First-principles data

Pd3CoSe2Te2 (P3m1, no. 156), +1.2% biaxial strain in the (0001) plane
functional: MACE-MPA-0 (machine-learned potential)
volume: 19.8 Å³ per atom

SbS (P63/mmc, no. 194)
functional: SCAN
volume: 22.6 Å³ per atom

ordered Ga0.625Al0.375S (P3m1, no. 156)
functional: PBE+D3(BJ)
volume: 21.4 Å³ per atom

L10 TiRh, +2.4% biaxial strain in the (001) plane
functional: SevenNet-0 (machine-learned potential)
volume: 15.1 Å³ per atom
lab value: unstrained TiRh (P4/mmm): volume 14.60 Å³/atom (diffraction)

cubic GaSb
functional: PBE+D3(BJ)
volume: 29.2 Å³ per atom

SnGeSTe (R3m)
functional: PET-OMat-S (machine-learned potential)
volume: 27.2 Å³ per atom

InAl2P2As (I-4m2, no. 119)
functional: r2SCAN
volume: 23.0 Å³ per atom

Sr2GaTaN4 (P4mm, no. 99)
functional: PET-OMat-S (machine-learned potential)
volume: 15.4 Å³ per atom

Ruddlesden–Popper Li2SrNb2O7 (Cmcm, no. 63), -1% uniaxial strain along [010]
functional: PBEsol
volume: 11.6 Å³ per atom
lab value: unstrained Li2SrNb2O7 (Cmcm): volume 11.74 Å³/atom (diffraction)

PtPdNi2Ge4 (Pm, no. 6), -2% biaxial strain in the (001) plane
functional: PBEsol
volume: 14.4 Å³ per atom

ordered Mg0.75Zn0.25O (Imma, no. 74)
functional: SevenNet-l3i5 (machine-learned potential)
volume: 9.8 Å³ per atom

Li2Ti2MnO7 (P21/m, no. 11)
functional: PBE+U
volume: 10.9 Å³ per atom

LaTaSe4 (Cmc21, no. 36), at 1 GPa
functional: PBE
volume: 26.1 Å³ per atom

ordered Sn0.25Ge0.125Si0.625 (Cm, no. 8)
functional: GFN1-xTB (tight binding)
volume: 24.3 Å³ per atom

alpha-KHF2 (I4/mcm), +1.5% uniaxial strain along [110]
functional: PBEsol
volume: 13.4 Å³ per atom
lab value: unstrained KHF2 (I4/mcm): volume 13.68 Å³/atom (diffraction)

Sr2TiMoO6 (I4/m, no. 87)
functional: MACE-MPA-0 (machine-learned potential)
volume: 12.8 Å³ per atom